WC run on LaAuGa2Al4 (P4/mmm), Cd substituting for Ga, 1 in 8 finished: density of states within about 0.4 eV of the Fermi level = 0.263 states/eV per atom
DD-RSH-CAM run on ε-InSe, point defect Cr_Se (site 1 of 2), 1 in 16 (remark: doubtful: the moment doesn't fit the electron count, so bands are partly filled on this k-mesh) finished: computed widest gap near the Fermi level = 0.352 eV, computed gap between filled and empty levels = 0.000 eV, net spin moment of the cell = 4.5 μB, largest spin moment on one atom = 4.213 μB; vs expt.: undoped InSe (P-6m2): band gap = 1.31 eV (4 K, near-band-edge photoluminescence peak)
GW (G₀W₀@r2SCAN) run on Ba2Ca7Se3Te6 (Cm) finished: computed band gap = 3.03 eV
rVV10 run on HfZr3S6Se2 (P2/m) finished: formation energy = -1.60 eV per atom
r2SCAN+D3(BJ) run on Ca2LaN2 (C2/m) finished: lattice constant a = 6.342 Å, lattice constant b = 3.660 Å, lattice constant c = 9.647 Å, density = 3.756 g/cm³, mean distance to the nearest neighbour = 2.482 Å, mean distance from Ca to its 3 nearest neighbours = 2.448 Å
PBEsol run on L12 NbRh3 finished: volume = 14.2 Å³ per atom; vs expt.: volume = 14.43 Å³/atom (diffraction)
PBEsol run on SnZnGe2O6 (C2/c), (010) surface, 10.2 Å film finished: computed band gap = 1.99 eV
r2SCAN run on Rh2PtNi (P4/mmm), point defect Fe_Pt, 1 in 8 finished: density of states within about 0.4 eV of the Fermi level = 1.106 states/eV per atom, net spin moment of the cell = 20.99 μB, largest spin moment on one atom = 3.288 μB
SCAN+rVV10 run on Pd6InBi2, (10-10)-oriented slab, about 13 Å thick (on the ordered crystal's own axes), with Ag for the outermost Pd finished: work function = 4.41 eV
PBEsol run on Pb4CdS3Se2 (I4mm), (100) surface, 4.2 Å film finished: ionization energy = 5.11 eV
PBEsol run on Mo3Ni (Pm-3n) finished: Poisson's ratio (Hill average) = 0.313, longitudinal speed of sound in a polycrystal = 6.436 km/s, transverse speed of sound in a polycrystal = 3.357 km/s, elastic Debye temperature = 463.1 K
HSE06 run on Ti2TaBi (P4/mmm), (110)-oriented surface, 9.8 Å film finished: density of states within about 0.2 eV of the Fermi level = 0.585 states/eV per atom
r2SCAN+D3(BJ) run on TaWSSe3 (Cm), point defect Sb_Se (site 1 of 6), 1 in 12 finished: lattice constant a = 27.01 Å, lattice constant b = 3.309 Å, lattice constant c = 5.722 Å, mean distance from the doped site to its 3 nearest neighbours = 2.901 Å, change in volume per atom = 0.814 %
AM05 run on NiAgCu2 (P4/mmm), neutral Ni-on-Cu antisite, 32-atom cell finished: density of states within about 0.4 eV of the Fermi level = 0.792 states/eV per atom
r2SCAN run on A15 Ti3Ir (Pm-3n), Zn substituting for Ti, 4.17% Zn finished: lattice constant a = 4.987 Å, mean distance from the doped site to its 14 nearest neighbours = 2.885 Å, change in volume per atom = -0.544 %
r2SCAN run on Ba2In (Pnma), (100)-oriented surface, 11.7 Å film finished: mean distance to the nearest neighbour = 3.490 Å, distance between the film's outermost nuclei = 10.59 Å, shortest distance between two atoms = 3.129 Å
r2SCAN+SOC run on Mg3IrAu2 (P4/mmm), (110)-oriented surface, 11.0 Å film finished: work function = 4.27 eV
PBEsol run on Sc4CN (C2/m), (010)-oriented surface, 9.7 Å film finished: surface energy = 1.94 J/m²
r2SCAN run on 2H-BaNiO3 (P63/mmc), Ca substituting for Ni, 1 in 6 finished: computed widest gap near the Fermi level = 1.667 eV, computed gap between filled and empty levels = 0.000 eV
HISS+SOC run on Au4CuGa (Cmmm), (010)-oriented surface, 10.9 Å film finished: density of states within about 0.2 eV of the Fermi level = 0.295 states/eV per atom
r2SCAN run on ScZr2Co (Pnma), (110)-oriented surface, 7.6 Å film finished: mean distance to the nearest neighbour = 2.464 Å, distance between the film's outermost nuclei = 5.910 Å, shortest distance between two atoms = 2.387 Å
PBEsol run on V4Pt5Au (P4/mmm) finished: density of states within about 0.2 eV of the Fermi level = 0.685 states/eV per atom, shear modulus (Hill average) = 109.2 GPa, Young's modulus (Hill average) = 286.3 GPa, elastic constant C11 = 506.2 GPa, elastic constant C12 = 101.4 GPa, elastic constant C13 = 169.2 GPa
HSE06 run on Sr2CaPt4Ga3 (P-4m2), neutral Sr vacancy, 30-atom cell, from the pure elements (remark: doubtful: it includes the strain energy of another functional's geometry) finished: formation energy = 2.62 eV
r2SCAN run on Sc3NiGa3Si2 (P31m), point defect Ni_Si⁰, 27-atom cell finished: mean outward shift of the defect site's first shell of neighbours = -0.075 Å, largest shift of a host atom = 0.098 Å
WC run on Rb2PdH4 (P42/mnm) (remark: doubtful: it includes the strain energy of another functional's geometry) finished: formation energy = -0.30 eV per atom
r2SCAN run on ordered Hf0.75Zr0.25Fe (P4/mmm) finished: formation energy = -0.09 eV per atom
TM run on YRh2Sn (I4/mmm), (100)-oriented surface, 11.1 Å film (remark: doubtful: it includes the strain energy of another functional's geometry) finished: surface energy = 1.53 J/m²
HSEsol+SOC run on Hf4ZrS8Te2, point defect V_S⁰ (site 2 of 4) in a sheet, 30-atom cell finished: computed widest gap near the Fermi level = 0.529 eV, computed gap between filled and empty levels = 0.529 eV
optB86b-vdW run on cubic Cu3N finished: computed gap between filled and empty levels = 0.178 eV
HSE06 run on Sn2Ge6Se7Te (Pm), point defect Ge_Sn⁰ (site 1 of 2), 32-atom cell finished: computed widest gap near the Fermi level = 1.253 eV, computed gap between filled and empty levels = 1.253 eV
HSEsol run on CaSn2S3 (I4/mmm), (110)-oriented surface, 5.7 Å film finished: ionization energy = 4.65 eV
MACE-MPA-0 (machine-learned potential) run on V4Mo5 (C2/m) finished: lowest optical phonon at the zone centre (negative if imaginary) = 141.1 cm⁻¹